Calculated properties

Formula & Space group & measured & Functional & Remark & Result \\
\hline
TaNbAl$_{6}$ & C2, no. 5 & - & DFT (PBE) & doubtful: it includes the strain energy of another functional's geometry & formation energy -0.38 eV/atom \\
zinc-blende GaAs & F-43m & volume = 22.59 Å³/atom (diffraction) & DFT (LDA) & - & volume 22.2 Å³/atom \\